Calculated properties

PBEsol run on ZrSe2 [P4_2/nmc] finished: density = 5.923 g/cm³, mean distance to the nearest neighbour = 2.675 Å, lattice constant a = 4.595 Å, lattice constant c = 6.616 Å, mean distance from the Se site to its 2 nearest neighbours = 2.675 Å; vs experiment: ZrSe2 (hexagonal, P-3m1): density 5.48 g/cm³
PBEsol run on TiHfPb2O6 [Amm2] finished: density = 9.247 g/cm³, mean distance to the nearest neighbour = 2.041 Å, lattice constant a = 4.018 Å, lattice constant b = 7.986 Å, lattice constant c = 8.246 Å
PBEsol run on Zn3CuO4 [P3m1] finished: density = 5.745 g/cm³, mean distance to the nearest neighbour = 1.957 Å, lattice constant a = 3.217 Å, lattice constant c = 10.44 Å, mean distance from the Cu site to its 4 nearest neighbours = 1.959 Å
PBE run on AlAuS2 [P6_3/mmc] finished: density = 6.030 g/cm³, mean distance to the nearest neighbour = 2.340 Å, lattice constant a = 3.575 Å, lattice constant c = 14.33 Å, mean distance from the S site to its 4 nearest neighbours = 2.396 Å
r²SCAN run on HgMgSeTe [Pmm2] finished: density = 5.762 g/cm³, mean distance to the nearest neighbour = 2.672 Å, lattice constant a = 4.481 Å, lattice constant b = 4.482 Å, lattice constant c = 6.192 Å, mean distance from the Hg site to its 4 nearest neighbours = 2.767 Å
PBEsol run on NiFeBAs [Pm], under 6 GPa pressure finished: density = 7.830 g/cm³, mean distance to the nearest neighbour = 2.093 Å, mean distance from the As site to its 9 nearest neighbours = 2.501 Å
PBE run on Sc3GaO6 [R3] finished: density = 4.372 g/cm³, mean distance to the nearest neighbour = 2.024 Å, lattice constant a = 5.285 Å, lattice constant c = 14.16 Å, mean distance from the Sc site to its 6 nearest neighbours = 2.136 Å
PBE run on Ba2HfZrO6 [Fm-3m], +3% uniaxial strain along [110] finished: density = 6.972 g/cm³, mean distance to the nearest neighbour = 2.277 Å, shortest distance from Hf to its first shell of neighbours = 2.089 Å, longest distance from Hf to its first shell of neighbours = 2.121 Å, mean transverse strain = -0.693 %
PBE run on Al3SbPAs [P3m1] finished: density = 3.459 g/cm³, mean distance to the nearest neighbour = 2.473 Å, lattice constant a = 4.113 Å, lattice constant c = 10.11 Å, mean distance from the Al site to its 4 nearest neighbours = 2.525 Å
PBEsol run on BiAgKCsBr6 [F-43m], (110) in-plane biaxial strain of +2.25% finished: density = 4.537 g/cm³, mean distance to the nearest neighbour = 2.990 Å, shortest distance from K to its first shell of neighbours = 3.853 Å, longest distance from K to its first shell of neighbours = 4.032 Å, strain normal to the (110) plane = -2.305 %
PBE+D3(BJ) run on Mo2ReNbSe8 [Imm2] finished: density = 7.666 g/cm³, mean distance to the nearest neighbour = 2.528 Å, lattice constant a = 3.290 Å, lattice constant b = 25.49 Å, lattice constant c = 5.696 Å, mean distance from the Re site to its 6 nearest neighbours = 2.521 Å
PBE+D3(BJ) run on MoTiS4 [P-6m2] finished: density = 4.248 g/cm³, mean distance to the nearest neighbour = 2.408 Å, lattice constant a = 3.217 Å, lattice constant c = 11.87 Å, mean distance from the Ti site to its 6 nearest neighbours = 2.404 Å
PBE run on CsYMg8 [C2/m] finished: density = 2.298 g/cm³, mean distance to the nearest neighbour = 3.173 Å, lattice constant a = 14.86 Å, lattice constant b = 5.169 Å, lattice constant c = 8.147 Å, β of the conventional cell = 105.9 °
PBEsol run on InGa2AlAs4 [R3m] finished: density = 5.004 g/cm³, mean distance to the nearest neighbour = 2.471 Å, lattice constant a = 4.082 Å, lattice constant c = 40.07 Å, mean distance from the As site to its 4 nearest neighbours = 2.503 Å
PBE run on 3C-AlN finished: density = 3.189 g/cm³, mean distance to the nearest neighbour = 1.907 Å, lattice constant a = 4.403 Å, mean distance from the N site to its 4 nearest neighbours = 1.907 Å; vs experiment: a = 4.37 Å (zincblende); AlN (2H, P63mc): density 3.26 g/cm³
r²SCAN run on Sn2GeSiS8 [Pmmm] finished: density = 3.853 g/cm³, mean distance to the nearest neighbour = 2.400 Å, lattice constant a = 3.558 Å, lattice constant b = 8.474 Å, lattice constant c = 8.500 Å, mean distance from the S site to its first shell of neighbours = 2.514 Å
PBE run on MnCrEu2Sb4 [Imm2] finished: density = 7.230 g/cm³, mean distance to the nearest neighbour = 2.965 Å, lattice constant a = 4.334 Å, lattice constant b = 4.359 Å, lattice constant c = 21.84 Å, mean distance from the Sb site to its first shell of neighbours = 3.059 Å
PBE run on In4NPAs2 [P1] finished: density = 5.454 g/cm³, mean distance to the nearest neighbour = 2.414 Å, lattice constant a = 7.898 Å, lattice constant b = 7.900 Å, lattice constant c = 8.275 Å
PBEsol run on ordered SnS0.6Se0.4 [R-3m] finished: density = 5.699 g/cm³, mean distance to the nearest neighbour = 2.904 Å, lattice constant a = 4.121 Å, lattice constant c = 50.38 Å, mean distance from the Sn site to its 6 nearest neighbours = 2.913 Å
PBEsol run on TlSc2PAs2 [P-6m2] finished: density = 4.931 g/cm³, mean distance to the nearest neighbour = 2.584 Å, lattice constant a = 4.519 Å, lattice constant c = 9.047 Å, mean distance from the Tl site to its 3 nearest neighbours = 2.609 Å
LDA run on TeSeO6 [P6/mmm] finished: density = 4.733 g/cm³, mean distance to the nearest neighbour = 1.842 Å, lattice constant a = 7.064 Å, lattice constant c = 7.370 Å, mean distance from the Te site to its 6 nearest neighbours = 1.885 Å
PBE run on Ca3TiCBi2 [P-6m2] finished: density = 5.414 g/cm³, mean distance to the nearest neighbour = 2.756 Å, lattice constant a = 3.733 Å, lattice constant c = 15.20 Å, mean distance from the Bi site to its 6 nearest neighbours = 3.316 Å
PBE run on Pb7S4Se3 [R-3m], 43% unlike-species pairs, R-3m ordering finished: density = 7.619 g/cm³, mean distance to the nearest neighbour = 3.029 Å, lattice constant a = 4.307 Å, lattice constant c = 73.88 Å
PBEsol run on defect chalcopyrite CdGa2Se4 [I-4] finished: density = 5.330 g/cm³, mean distance to the nearest neighbour = 2.453 Å, lattice constant a = 5.728 Å, lattice constant c = 10.78 Å, mean distance from the Se site to its 3 nearest neighbours = 2.495 Å; vs experiment: density 5.326 g/cm³ (X-ray diffraction), a = 5.743, c = 10.756 Å (structure refinement)
PBEsol run on SnO2 [C2/c] finished: density = 5.191 g/cm³, mean distance to the nearest neighbour = 1.973 Å, lattice constant a = 9.759 Å, lattice constant b = 5.526 Å, lattice constant c = 7.296 Å, β of the conventional cell = 101.4 °; vs experiment: SnO2 (P42/mnm): density 6.99 g/cm³
PBEsol run on SnMn3 [I4/mmm] finished: density = 8.633 g/cm³, mean distance to the nearest neighbour = 2.659 Å, lattice constant a = 3.862 Å, lattice constant c = 7.313 Å, mean distance from the Sn site to its 12 nearest neighbours = 2.683 Å
r²SCAN run on Al3InN4 [Amm2], Ima2 order finished: density = 4.495 g/cm³, mean distance to the nearest neighbour = 1.917 Å, lattice constant a = 3.193 Å, lattice constant b = 6.420 Å, lattice constant c = 9.076 Å
PBE run on InTl [Fd-3m] finished: density = 9.171 g/cm³, mean distance to the nearest neighbour = 3.444 Å, lattice constant a = 9.742 Å
LDA run on GeO2 [I4_1/amd] finished: density = 5.653 g/cm³, mean distance to the nearest neighbour = 1.866 Å, lattice constant a = 3.690 Å, lattice constant c = 9.031 Å, mean distance from the Ge site to its 6 nearest neighbours = 1.879 Å; vs experiment: GeO2 (phase not stated): density 4.25 g/cm³
PBE run on Ag2Li [Fd-3m], (001) in-plane biaxial strain of -2% finished: density = 6.323 g/cm³, mean distance to the nearest neighbour = 2.865 Å, shortest distance from Li to its first shell of neighbours = 3.185 Å, longest distance from Li to its first shell of neighbours = 3.363 Å, strain normal to the (001) plane = 2.400 %
PBE run on TaSiC2 [P63mc] finished: density = 7.742 g/cm³, mean distance to the nearest neighbour = 1.973 Å, lattice constant a = 3.229 Å, mean distance from the Ta site to its 4 nearest neighbours = 2.089 Å
r²SCAN run on Hf3GeO8 [Cmmm] finished: density = 9.926 g/cm³, mean distance to the nearest neighbour = 2.123 Å, lattice constant a = 7.054 Å, lattice constant b = 9.955 Å, lattice constant c = 3.507 Å, mean distance from the Ge site to its 8 nearest neighbours = 2.106 Å